Ta4MnS8 in P63/mmc, hexagonal, strained +3% in shear between [1-100] and [11-20] / MACE-MPA-0 (machine-learned potential) (remark: not the ground state) / energy difference ΔE with respect to the unstrained lattice: 2.914 meV per atom / shear stress: 1.704 GPa
GaAlTe3 in C2/m, monoclinic / PBEsol+D3(BJ) (remark: doubtful) / electronic density of states near the Fermi level (within about 0.2 eV): 0.133 states/eV per atom
rock-salt SrTe, (001) biaxial strain, ε = +3% / DFT (PBEsol) / cell volume per atom: 38.1 Å3/atom
WMoP2As2 in Cm, monoclinic, +2% [001] uniaxial strain / AM05 / electronic density of states near the Fermi level (within about 0.2 eV): 0.191 states/eV per atom
Li2TaNbO6 in C2, monoclinic / MACE-MPA-0 (machine-learned potential) / lowest ω_opt(Γ) (< 0 if imaginary): 41.04 1/cm
HfWNbC3 in P-3m1, trigonal, under an applied pressure of 15 GPa / DFT (PBE) / electronic density of states near the Fermi level (within about 0.4 eV): 0.335 states/eV per atom
TiReSe4 in P-6m2, at 2 GPa / PBE+D3(BJ) / cell volume per atom: 19.5 Å3/atom
Mg5STe4 in R3m, rhombohedral / DFT (LDA) / directional harmonic mean hole mass ⟨1/mh*⟩⁻¹: 0.477 m_e
Pb8S3Se5 in C2/m / mBJ / calculated minimum direct energy gap: 1.024 eV
LaCrGe3 in P63/mmc, hexagonal, -3% equibiaxial strain in (0001), other strain components zero / r²SCAN+rVV10 / magnetization M: 0.36 μ_B/atom [measured: unstrained LaCrGe3 (hexagonal, P63/mmc): saturation moment per atom = 0.25 μB]
IrCoNiSi6 in I4mm, tetragonal / RPBE (remark: doubtful: it includes the strain energy of another functional's geometry) / enthalpy of formation: -0.39 eV per atom
BaAl2HfO6 in R32, rhombohedral / HSE06@PBE / calculated minimum direct energy gap: 4.947 eV
TiAlP2 in P-4m2, tetragonal / BLYP / electronic density of states near the Fermi level (within about 0.2 eV): 0.847 states/eV per atom / average Fermi velocity: 2.006 10⁵ m/s / spin polarisation near the Fermi level: 63.18 % / largest single-site spin moment (m_max): 0.693 μ_B
Pb2HfTiO6 in Imm2, orthorhombic / hybrid DFT (HSE06) / calculated band-gap energy: 3.87 eV
HfSSe, sheet / DFT (PBEsol) / ionisation energy: 5.67 eV
InGaAlP3 in Cm, -0.75% biaxial strain in the (100) plane / HSE06@PBE / calculated minimum direct energy gap: 2.289 eV
TiIr3O8 in Cmmm, orthorhombic, +2% [001] uniaxial strain / DFT (PBE) / electronic density of states near the Fermi level (within about 0.4 eV): 0.417 states/eV per atom / energy difference ΔE with respect to the unstrained lattice: 4.826 meV per atom / tension-positive uniaxial stress: 7.318 GPa
fluorite-type CrO2 in Fm-3m / DFT (PBE) / largest single-site spin moment (m_max): 2.393 μ_B
Al2SeS, nanosheet / RPBE / calculated band-gap energy: 2.10 eV
FeS in F-43m, cubic / LDA (VWN) / electronic density of states near the Fermi level (within about 0.2 eV): 1.051 states/eV per atom / average Fermi velocity: 3.600 10⁵ m/s / largest single-site spin moment (m_max): 0.000 μ_B [measured: FeS (P-62c): ordered moment = 3.21 μB (for Fe)]
MgCoO2 in R3m, rhombohedral / rigid-ion Morse (force field) (remark: not the ground state) / lowest ω_opt(Γ) (< 0 if imaginary): 72.06 1/cm
PtSi in P63/mmc, hexagonal / PET-MAD-S 1.6 (machine-learned potential) / ΔE relative to Pnma: 54.74 meV per atom
In2Al5AsSb4P2 in Cm, monoclinic / DFT (PBEsol) / cell volume per atom: 26.7 Å3/atom
In3GaTe4, nanosheet / HSE06@PBE (remark: doubtful) / ionisation energy: 5.81 eV